DFT results

monoclinic Ag4CsKRb2S4 in C2/m
functional: GW (G0W0@r2SCAN)
calculated direct band gap: 1.280 eV

monoclinic Ba6SSeTe4 in C2/m
functional: PET-MAD-S 1.6 (machine-learned potential)
formation energy per atom: -2.24 eV/atom

tetragonal ordered Ga0.8Al0.2N in I-4m2
functional: GFN1-xTB (tight binding)
remark: without LO-TO splitting
highest phonon wavenumber at q = 0 (without LO–TO splitting): 532 cm^-1

tetragonal Bi2Cu2O2SSe in P4mm, -1.2% uniaxial deformation along [001]
functional: r2SCAN+D4
ΔE vs. the undeformed cell: 0.652 meV/atom
uniaxial stress (tension positive): -0.890 GPa

Sc3CoAl3Ga2 in P-62m
functional: DFT (LDA)
cell volume per atom: 16.1 Å3/atom

monoclinic BrCl4ITl2Zr in Cm
functional: WC
remark: doubtful: it includes the strain energy of another functional's geometry
formation energy per atom: -1.39 eV/atom

cubic CGaGd3 in Pm-3m
functional: optPBE-vdW
lowest optical phonon frequency at Γ (imaginary shown as negative): 50.53 cm^-1

orthorhombic Al2O5Zr in Cmcm, +1% biaxial strain parallel to (001), zero out-of-plane strain
functional: DFT-PBEsol
lowest optical phonon frequency at Γ (imaginary shown as negative): 43.12 cm^-1
average electronic part of the relative permittivity: 3.713
zero-frequency electronic refractive index (directional average): 1.927

monoclinic LiRbS2Zn in C2/c, +4.5% equibiaxial strain in (100)
functional: HISS
calculated direct band gap: 3.961 eV

tetragonal CoSiTi in P4/nmm
functional: DFT-PBEsol
formation energy per atom: -0.82 eV/atom

L12 Ni3Ti in Pm-3m
functional: SevenNet-0 (machine-learned potential)
G_H: 59.23 GPa
Young's modulus (Voigt–Reuss–Hill average): 161.9 GPa
elastic stiffness constant C11: 263.6 GPa
elastic stiffness constant C12: 171.4 GPa
elastic stiffness constant C44: 70.04 GPa
Voigt-Reuss-Hill Poisson ratio ν_VRH: 0.366

trigonal S2Se2SnW in P-3m1
functional: rVV10
lowest optical phonon frequency at Γ (imaginary shown as negative): 27.18 cm^-1

MgLaAgAu in R3m
functional: DFT-r2SCAN
cell volume per atom: 23.7 Å3/atom

Sb2O3 in P21/c, -2.4% biaxial strain in the (010) plane
functional: DFT (LDA)
cell volume per atom: 15.1 Å3/atom
experiment: unstrained Sb2O3 (Fd-3m): volume 17.17 Å³/atom (diffraction)

monoclinic In2SSeTe in Cc
functional: DFT-PBEsol
maximum zone-centre vibrational frequency of the computational cell: 324.4 cm^-1
formation energy referenced to the Imm2 phases of In2STe2 and In2SSe2: 2.316 meV/atom

monoclinic Se3SnTeZn2 in Cm
functional: DFT-PBEsol
bulk modulus: 41 GPa